{"formula": "Au4AgCu2Sn5", "sg": "P3m1", "case": "neutral Au vacancy (site 4 of 4), 36-atom cell, from the pure elements", "xc": "HSE06 hybrid DFT", "remark": "doubtful: it includes the strain energy of another functional's geometry", "formation energy [eV]": 0.7}
{"formula": "monoclinic Cd2 Cl6 Mg1", "sg": "C2/m", "case": "atomically thin sheet, 2L", "xc": "HSE06+D3", "cleavage energy [J/m2]": 0.2}
{"formula": "ScMn2Ga4", "sg": "I4/mmm", "case": "La substituting for Sc, 1 in 4", "xc": "DFT (PBEsol)", "density of states within about 0.4 eV of the Fermi level [states/eV per atom]": 0.612, "spin polarisation near the Fermi level [%]": -1.24, "net spin moment of the cell [μB]": 15.22, "largest spin moment on one atom [μB]": 2.184}
{"formula": "Tl4PbTe3", "sg": "I4/mcm", "case": "Br substituting for Te (8-fold site), 1 in 12", "xc": "WC", "remark": "doubtful", "substitution energy [eV]": -0.9}
{"formula": "ZrNbAlC", "sg": "P-6m2", "xc": "HSE06 hybrid DFT", "density of states within about 0.4 eV of the Fermi level [states/eV per atom]": 0.285}
{"formula": "rock-salt SnSe", "case": "cobalt at the tin position, sublattice concentration 1/16", "xc": "HSE06 hybrid DFT", "remark": "doubtful: the moment doesn't fit the electron count, so bands are partly filled on this k-mesh", "calculated gap between filled and empty levels [eV]": 0.000, "net spin moment of the cell [μB]": 2.75, "largest spin moment on one atom [μB]": 2.563}
{"formula": "tetragonal Fe1 Mn1 Si2 Zr1", "sg": "I-4m2", "case": "molybdenum at the zirconium position, sublattice concentration 1/5", "xc": "HSE06 hybrid DFT", "density of states within about 0.4 eV of the Fermi level [states/eV per atom]": 0.272, "spin polarisation near the Fermi level [%]": -6.18, "net spin moment of the cell [μB]": 28.15, "largest spin moment on one atom [μB]": 3.468}
{"formula": "(311)-oriented cubic Ag3 Pt1 surface", "sg": "Pm-3m", "case": "thickness t = 7.3 Å", "xc": "r2SCAN+D3(BJ)-ATM+SOC", "work function [eV]": 4.6}
{"formula": "rhombohedral Ni3 O6 Pt1", "sg": "R3", "xc": "r2SCAN+rVV10", "largest spin moment on one atom [μB]": 1.604}
{"formula": "rhombohedral Ca1 In4 Mn1 Se8", "sg": "R3m", "case": "silicon at the indium position (6-fold site), sublattice concentration 1/8", "xc": "rMS-RPBEl", "remark": "doubtful: it includes the strain energy of another functional's geometry", "substitution energy [eV]": 1.3}
{"formula": "D019 WIr3", "case": "magnesium at the iridium position, sublattice concentration 1/18", "xc": "HSE06 hybrid DFT", "substitution energy [eV]": 0.9}
{"formula": "Cu2Au2In5Sn3", "sg": "Fmm2", "xc": "r2SCAN meta-GGA", "density [g/cm³]": 8.829, "mean distance to the nearest neighbour [Å]": 2.775, "lattice constant a [Å]": 9.119, "lattice constant b [Å]": 9.150, "lattice constant c [Å]": 13.08, "mean distance from Au to its 8 nearest neighbours [Å]": 2.854}
{"formula": "orthorhombic Ag3 Au3 In2", "sg": "Pmmm", "xc": "OFR2", "density of states within about 0.4 eV of the Fermi level [states/eV per atom]": 0.285}
{"formula": "(110)-oriented tetragonal Mo3 Ta1 Ti2 surface", "sg": "P4mm", "case": "thickness t = 4.4 Å", "xc": "r2SCAN meta-GGA", "work function [eV]": 4.5}
{"formula": "(110)-oriented tetragonal Au1 In3 Ti4 surface", "sg": "P4/mmm", "case": "thickness t = 8.3 Å", "xc": "HSE06 hybrid DFT", "work function [eV]": 4.2}
{"formula": "rhombohedral Pd4 Rh1", "sg": "R-3m", "case": "neutral vacancy on the palladium sublattice (next to 12 Pd), supercell of 35 atoms, under palladium-rich conditions", "xc": "SevenNet-0 (machine-learned potential)", "formation energy [eV]": 0.9}
{"formula": "Sr2GaNbO6", "sg": "I4/m", "experimental value": "a = 5.575 Å (X-ray powder diffraction)", "xc": "r2SCAN meta-GGA", "lattice constant a [Å]": 5.570, "lattice constant c [Å]": 7.937, "density [g/cm³]": 5.852, "mean distance to the nearest neighbour [Å]": 2.114, "shortest distance between two atoms [Å]": 1.980}
{"formula": "(001)-oriented orthorhombic In2 Ir1 Sr1 surface", "sg": "Cmcm", "case": "thickness t = 4.0 Å", "xc": "r2SCAN+SOC", "work function [eV]": 3.6}
{"formula": "(110)-oriented tetragonal Ga1 Zn4 Zr5 surface", "sg": "P4/mmm", "case": "thickness t = 8.7 Å", "xc": "DFT-LDA", "remark": "doubtful: it includes the strain energy of another functional's geometry", "surface energy [J/m2]": 1.8}
{"formula": "orthorhombic Ag1 Ba2 In7", "sg": "C222", "xc": "DFT (PBEsol)", "density of states within about 0.4 eV of the Fermi level [states/eV per atom]": 0.375}
{"formula": "(001)-oriented orthorhombic Co1 Si1 V1 surface", "sg": "Pnma", "case": "thickness t = 13.5 Å", "xc": "optPBE-vdW", "density of states within about 0.2 eV of the Fermi level [states/eV per atom]": 0.956}
{"formula": "orthorhombic Cu1 Pd5 Re1 Ti1", "sg": "Immm", "xc": "BEEF-vdW", "density of states within about 0.4 eV of the Fermi level [states/eV per atom]": 1.299}
{"formula": "Mo3Co3Al2", "sg": "R32", "case": "(10-10) surface, 4.0 Å film", "xc": "SOGGA", "work function [eV]": 4.3}
{"formula": "alpha-MoO3", "sg": "Pnma", "case": "As substituting for Mo, 25% As", "xc": "r2SCAN+rVV10", "net spin moment of the cell [μB]": 1, "largest spin moment on one atom [μB]": 0.645}
{"formula": "beta-Ti3Au", "sg": "Pm-3n", "xc": "r2SCAN meta-GGA", "density of states within about 0.4 eV of the Fermi level [states/eV per atom]": 1.000}
{"formula": "(10-10)-oriented hexagonal As1 Mn1 Nb1 surface", "sg": "P-62m", "case": "thickness t = 22.3 Å", "xc": "DFT (PBEsol)", "remark": "not the ground state; doubtful", "magnetic moment [μB/atom]": 0.4}
{"formula": "monoclinic Fe2 Ir8 Ru1", "sg": "C2/m", "xc": "HSE06 hybrid DFT", "remark": "not the ground state", "density of states within about 0.4 eV of the Fermi level [states/eV per atom]": 0.571, "spin polarisation near the Fermi level [%]": -4.54, "largest spin moment on one atom [μB]": 3.476}
{"formula": "Cu2SnCl6", "sg": "R-3", "xc": "PET-OMat-S+D3(BJ) (machine-learned potential)", "formation energy [eV/atom]": -1.0}
{"formula": "monoclinic ordered In0.75Ga0.25Se0.5S0.5", "sg": "Pm", "case": "neutral antisite gallium on the indium sublattice (next to 1 In, 1 S and 2 Se), 32-atom cell, chemical potentials of the pure elements", "xc": "HSE06+D3(BJ)", "remark": "doubtful: it includes the strain energy of another functional's geometry", "formation energy [eV]": -0.1}
{"formula": "trigonal As1 N2 U2", "sg": "P-3m1", "case": "neutral vacancy on the nitrogen sublattice, 30 atoms per supercell", "xc": "DFT (PBEsol)", "mean outward shift of the defect site's first shell of neighbours [Å]": 0.088, "largest shift of a host atom [Å]": 0.126}
{"formula": "Bi1 Si1 Te3", "case": "tin at the bismuth position in a sheet, sublattice concentration 1/6", "xc": "r2SCAN meta-GGA", "calculated widest gap near the Fermi level [eV]": 1.026, "calculated gap between filled and empty levels [eV]": 0.000}
{"formula": "(111)-oriented cubic Cu3 Zn1 surface", "sg": "Pm-3m", "case": "thickness t = 8.4 Å", "xc": "HSE06 hybrid DFT", "remark": "doubtful: it includes the strain energy of another functional's geometry", "surface energy [J/m2]": 1.2}